{"formula": "KAgTe", "sg": "Pnma, no. 62", "xc": "r²SCAN+rVV10", "density ρ [g/cm^3]": 5.36, "energy relative to the most stable decomposition products [meV atom⁻¹]": 12, "cohesive energy [eV/atom]": 2.93}
{"formula": "Ca3Ni8In4", "sg": "P63mc, no. 186", "xc": "r²SCAN+rVV10", "V/N [Å³/atom]": 17, "measured": "volume = 17.55 Å³/atom (diffraction)"}